First-principles data

According to hybrid DFT (HSE06), NpSn<sub>3</sub> intermetallic [P4/mmm] ((100) biaxial strain, ε<sub>∥</sub> = +1.5%, ε<sub>⊥</sub> = 0) has a theoretical energy band gap of 0.00 eV. In the lab, unstrained NpSn3 (Pm-3m) shows a band gap of 0 eV (a metal, no gap).
According to WC, tetragonal cesium lead triiodide has a theoretical energy band gap of 1.38 eV.
According to HSE12s, Nb2S2SeTe [Pm] has a theoretical energy band gap of 0.00 eV.
According to DFT (r2SCAN), cobalt monogermanide [P6<sub>3</sub>/mmc] (starting from the P63/mmc structure) has a theoretical energy band gap of 0.00 eV. As measured, CoGe (P213) has a band gap of 0 eV (metallic, no gap).
According to PBEsol+DMFT, Co<sub>5</sub>Fe intermetallic [Cmmm] (fixed Cu<sub>5</sub>Fe cell) has a theoretical energy band gap of 0.00 eV.
At the DFT (PBEsol) level, Hg<sub>2</sub>MgSTe<sub>2</sub> [I-4m2] shows a theoretical energy band gap of 0.18 eV.
At the HSE03 level, CuTa2W5 [Pm] shows a theoretical energy band gap of 0.00 eV.
At the OFR2 level, TaRu5CoAl5 [I-4m2] shows a theoretical energy band gap of 0.00 eV.
At the DFT (r2SCAN) level, GaAl4N2As3 [I-4m2] shows a theoretical energy band gap of 1.36 eV.
According to DFT (PBEsol), Cd<sub>3</sub>PbS<sub>3</sub>Te [R3m] has a theoretical energy band gap of 0.78 eV.
According to r2SCAN50, the mercury lead selenide HgPbSe<sub>2</sub> [P-4m2] (fixed CdHgSe<sub>2</sub> cell) has a theoretical energy band gap of 2.93 eV.
At the DFT (r2SCAN) level, Al<sub>2</sub>Au<sub>2</sub>SeTe<sub>3</sub> [C2] shows a theoretical energy band gap of 0.72 eV.